compound	symmetry	system	experiment	functional	remark	result
Cs2NaInCl6	Fm-3m	+1.6% biaxial strain in the (001) plane, other dimensions held	-	GLLB-SC	doubtful	hole effective mass (harmonic mean over directions) 2.056 m_0
antifluorite Mg2Sn	-	-	Debye temperature 340 K (from elastic constants, from measured elastic constants)	LDA	-	polycrystalline longitudinal sound velocity 4.893 km/s; transverse acoustic velocity vT in polycrystalline form 2.809 km/s; elastic-constant Debye temperature TD 317.9 K
InTlAlAs3	Cm	-	-	r²SCAN	doubtful: the gap is so narrow that the bands may be crossed or inverted	calculated minimum direct energy gap 0.140 eV
4H-ZnS	P63mc	(0001)-plane biaxial strain: +0.8%	unstrained ZnS (4H, P63mc): band gap 3.85 eV	rSCAN	-	calculated minimum direct energy gap 2.759 eV
Co3Ta2Si4	P-3m1	-	-	r²SCAN	doubtful: it includes the strain energy of another functional's geometry	formation energy from the elements -0.3 eV/atom
CsTlF2	P4/mmm	-	-	PBEsol	-	average electron effective mass 0.43 m_0
V3PdCd8	P4/mmm	-	-	r²SCAN	not the ground state	magnetic moment per atom 0.8 Bohr magnetons per atom
In4SeS3	P1	(001)-plane biaxial strain: -0.75%	-	r2SCAN+D3(BJ)	-	d_max from Se to its first coordination shell 2.685 Å; perpendicular strain ε⊥ along the (001) normal 0.278 %